Calculated properties

ordered AlSe0.5S0.5 in R3m, no. 160, at p = 4.5 GPa / PBE+D3(BJ) / lattice constant a: 3.555 Å / cell parameter along the c axis: 45.37 Å / crystallographic density D_x: 3.310 g/cc / mean nearest-neighbour (NN) spacing: 2.347 Å / minimum first-shell distance around Se: 2.392 Å / longest Se–neighbour distance in the first coordination sphere: 2.393 Å
ordered In0.5Ga0.5S in P-3m1, no. 164, at the lattice parameters of InGaSe2 / HSE06@PBE / computed lowest direct bandgap: 1.208 eV
ordered Mg0.5Zn0.5Se in P4/mmm, no. 123 / LDA (remark: doubtful) / density of states within about 0.2 eV of the Fermi energy: 0.164 states/eV per atom
Cu4VO4 in I-4, no. 82 / PBEsol / formation enthalpy: -1.1 eV/atom
rock salt rubidium chloride in Fm-3m, no. 225 / PBE / mean atomic volume: 37 Å³/atom; vs observed: volume 35.60 Å³/atom (diffraction)
TiTa2NbC4 in Cmmm, +1.6% biaxial strain in the (001) plane / MACE-MPA-0 (machine-learned potential) / mean atomic volume: 11 Å³/atom
PbZrO2Se in P4/mmm, no. 123, at the lattice parameters of BaZrO2Se / PBEsol / compression modulus: 93 GPa
niobium carbide (NbC) in P6_3/mmc, no. 194, at p = 10 GPa / PBEsol / density of states within about 0.2 eV of the Fermi energy: 0.527 states/eV per atom